Ti₂TaC₂ (C2/c), (1 3 1)-oriented surface
functional: r²SCAN
WF: 3.91 eV

Pm₂Se₅ (Cmcm)
functional: r²SCAN+rVV10
average volume per atom: 24.1 Å3/atom

ZrMn₆Ge₆ (P6/mmm)
functional: r²SCAN
calculated VBM–CBM gap: 0.00 eV

Bi₂MgSnO₆ (R3)
functional: HSE06
calculated lowest direct bandgap: 4.45 eV

Mo3Al2Si4 (C222)
functional: r²SCAN
ρ: 6.03 g cm⁻³
formation energy ΔE_cp relative to the most competing phases: 5 meV per atom
energy of cohesion: 5.18 eV per atom
DOS at the Fermi level: 0.46 per eV per atom

Sc4GeSe3 (Pm-3m)
functional: r²SCAN, for the best-conducting or the mean polarisation
remark: above a zero of ε1 at 1.39 eV that is too damped to count
first plasmon energy E_p (best-conducting or mean polarisation): 18.29 eV

Sc2SnO5 (Amm2)
functional: r²SCAN
ρ: 4.50 g cm⁻³
formation energy ΔE_cp relative to the most competing phases: 50 meV per atom
energy of cohesion: 6.25 eV per atom

rock salt rubidium bromide (Fm3̄m)
functional: strained cells' stresses (r²SCAN)
longitudinal modulus used as AMSET input: 23 GPa

Hg₂ZnS₃ (Cmc2₁), (1 0 0)-oriented surface
functional: r²SCAN
E_surf: 0.23 J/m²

CdSbP (P3m1)
functional: r²SCAN
photon-energy span of the hyperbolic band: 0.00 eV
C* (CIE L*C*h): 4
CIE 1976 lightness (L*): 87
colour coordinate a*: 3
b* component in CIE L*a*b* color space: 3
lowest plasma energy ħω_p over all polarisations: 5.75 eV

Tl₃RhF₆ (Fm3̄m)
functional: r²SCAN+rVV10
average volume per atom: 18.1 Å3/atom

Mn₈Co (I4/mmm)
functional: r²SCAN
photon-energy span of the hyperbolic band: 0.00 eV
C* (CIE L*C*h): 4
CIE 1976 lightness (L*): 72
colour coordinate a*: 1
b* component in CIE L*a*b* color space: 4
lowest plasma energy ħω_p over all polarisations: 3.24 eV

AgTa₂Te₄ (Pm)
functional: r²SCAN, from the elastic constants
polycrystalline longitudinal sound velocity: 3.15 km/s
polycrystalline transverse sound velocity: 1.69 km/s
elastic Debye temperature: 184 K

LuMoO₄ (P2/c)
functional: HSE06, on the structure from r²SCAN
high-frequency dielectric constant ε_∞: 4.81

BaCu₃O₄ (Cmmm)
functional: r²SCAN
ρ: 5.45 g cm⁻³
formation energy ΔE_cp relative to the most competing phases: 11 meV per atom
energy of cohesion: 4.44 eV per atom

Ca₃SnN₃ (R3̄), (32̄1̄2)-oriented surface
functional: r²SCAN
E_surf: 0.80 J/m²

beta-sodium metavanadate (Pnma), temperature: 300
functional: Boltzmann equation in the hybrid HSE06
orientationally averaged κ_ph at room temperature from the BTE with HSE06 force constants: 1.71 W m⁻¹ K⁻¹
smallest eigenvalue of κ_lat (HSE06, phonon BTE, T = 300 K): 0.79 W m⁻¹ K⁻¹
κ_L,max/κ_L,min at room temperature (HSE06, BTE): 4.00
average fractional linewidth Γ/ω at room temperature from the HSE06 phonon BTE: 7.85 %
fractional contribution of the wave-like channel to κ_ph at room temperature (BTE, HSE06 force constants): 23.76 %

LaBiO₄ (C2/c), (0 1 0)-oriented surface
functional: r²SCAN
E_surf: 0.83 J/m²

ScGe (Cmcm)
functional: r²SCAN
B_0: 97 GPa

DyAl₂Ge₂ (P3̄m1)
functional: r²SCAN
median-to-maximum ratio of the plasma frequencies along the three principal axes: 1
solar absorptance of a flat surface: 48 %
light transmittance τ_v of a layer of thickness 10 nm under daylight illumination: 28 %
−ε′/ε″ (633 nm): 0.00
633 nm reflectivity: 44 %
polarised reflectance contrast ΔR at 633 nm: 0 points

SrPd₂Ag₃ (P6/mmm)
functional: r²SCAN
ρ: 8.55 g cm⁻³
formation energy ΔE_cp relative to the most competing phases: 8 meV per atom
energy of cohesion: 3.43 eV per atom
DOS at the Fermi level: 0.29 per eV per atom

SrAl4O7 (C2/c)
functional: Boltzmann equation in r²SCAN
relative coherence contribution to the lattice thermal conductivity at room temperature (BTE, r2SCAN): 6.67 %
κ_L,max/κ_L,min at room temperature (r2SCAN, BTE): 1.56
300 K lattice thermal conductivity (LTC) in the lowest-κ direction from r2SCAN Boltzmann transport calculations: 7.04 W m⁻¹ K⁻¹
mean phonon Γ/ω at room temperature (r2SCAN BTE): 1.14 %
avg. lattice thermal conductivity (LTC) at room temperature with the r2SCAN meta-GGA: 8.37 W m⁻¹ K⁻¹

LiSrVF6 (P-31c)
functional: r²SCAN
formation energy: -3.59 eV per atom

Te₂Se (P6₃mc)
functional: rev-vdW-DF2
average volume per atom: 30.0 Å3/atom

Tl₂Mn₃Te₆ (C2/m)
functional: r²SCAN
largest local moment: 4.03 μB
μ_0M: 0.39 T
Fermi-level spin polarization magnitude: 85 %
E(lowest non-FM order) − E(FM): 81 meV per magnetic atom

BaW₂O₆ (Cmcm), (1 0 0)-oriented surface
functional: r²SCAN
WF: 3.54 eV

Y₂NiAu (Amm2)
functional: r²SCAN
modulus of rigidity: 27 GPa
Young's modulus E: 72 GPa

hexagonal zirconium monoxide (P6̄2m)
functional: r²SCAN
average volume per atom: 12.9 Å3/atom
lab value: ZrO (Fm-3m): volume = 12.33 Å³/atom (diffraction)

Sc₅GeS₅ (C2/m)
functional: r²SCAN
ρ_ph(300 K) along the best-conducting direction (r2SCAN, SOC-corrected where applicable): 23.44 μΩ cm

NbCrGe (P6̄2m), (112̄2)-oriented surface
functional: r²SCAN+rVV10
E_surf: 2.40 J/m²

tetradymite (Bi2Te2S) (R-3m)
functional: HSE06
calculated lowest direct bandgap: 0.78 eV
lab value: band gap = 0.22 eV (polycrystal, from the Seebeck coefficient against temperature)

Nb4ZnSi (P4/mcc)
functional: isotropic Eliashberg theory in r²SCAN
T_c from the isotropic Eliashberg equations using r2SCAN with any SOC correction applied: 2.0 K